rhombohedral silver tantalate (space group R3c) / RPBE / unit cell dimension a: 5.642 angstrom / unit-cell parameter c: 14.040 angstrom [experiment: a = 5.528, c = 13.716 Å (trigonal)]
CuSO4 (space group Pnma) / r2SCAN+rVV10, with HSE06's ε∞ / static relative permittivity: 7.0 [experiment: static permittivity 10.3 (293 K, anhydrous)]
orthorhombic osmium diboride / revPBE / formation energy from the elements: -0.21 eV/atom
rocksalt rubidium bromide (space group Fm-3m) / MS2 / elastic tensor component C33: 33.2 GPa / elastic tensor component C44: 4.1 GPa / elastic tensor component C66: 4.1 GPa [experiment: C44 3.9 GPa (single crystal, 298 K, adiabatic)]
hafnium indium carbide MAX phase / r2SCAN+D3 / unit cell dimension a: 3.302 angstrom / unit-cell parameter c: 14.721 angstrom [experiment: a = 3.3, c = 14.73 Å (MAX phase)]
orthorhombic europium manganite / r2SCAN0 / K0: 172 GPa [experiment: bulk modulus 185 GPa (orthorhombic, 298 K, Birch-Murnaghan fit, K0' free, high-pressure synchrotron XRD)]
Ti2CS (space group P63/mmc) / DFT-PBE / elastic tensor component C33: 354 GPa / elastic tensor component C44: 159 GPa / elastic tensor component C66: 118 GPa
Ba6SbB3S12 (space group P21/c) / r2SCAN+rVV10 / computed lowest direct bandgap: 2.81 eV
aluminum antimonide / AM05 / unit cell dimension a: 6.172 angstrom [experiment: a = 6.136 Å (sphalerite, 298 K)]
Heusler MnNi2Sn (space group Fm-3m) / DFT-HSE06 / net spin moment: 1.19 μB/atom [experiment: saturation moment per atom 1.05 μB (L21, spontaneous magnetisation at 4.2 or 5 K)]
L12 PdAu3 (space group Pm-3m) / DFT-HSE06 / formation energy from the elements: -0.10 eV/atom [experiment: PdAu3 (alloy, Fm-3m): formation enthalpy -32 kJ/mol (298 K, direct reaction calorimetry)]
potassium trimolybdate (space group C2/c) / PBE+D3 / static relative permittivity: 8.9 [experiment: static permittivity 5.6 (ceramic, microwave, sintered at 520 C)]
CoGe3La (space group I4mm) / DFT-PBEsol / V/N: 18.1 Å³/atom [experiment: volume 18.67 Å³/atom (diffraction)]
Ga3Nb5 (space group I4/mcm) / r2SCAN-L / formation energy from the elements: -0.36 eV/atom [experiment: formation enthalpy -212 kJ/mol, or -0.275 eV per atom (give or take 0.018, by direct synthesis calorimetry)]
rock-salt NaBr (space group Fm-3m) / r2SCAN+rVV10 / formation energy from the elements: -1.80 eV/atom [experiment: formation enthalpy -1.871 eV/atom (compiled standard enthalpy)]
Cs2AgBiBr6 (space group Fm-3m) / vdW-DF2 / elastic tensor component C33: 35.1 GPa / elastic tensor component C44: 6.2 GPa / elastic tensor component C66: 6.2 GPa [experiment: C44 8.56 GPa (single crystal, inelastic X-ray scattering)]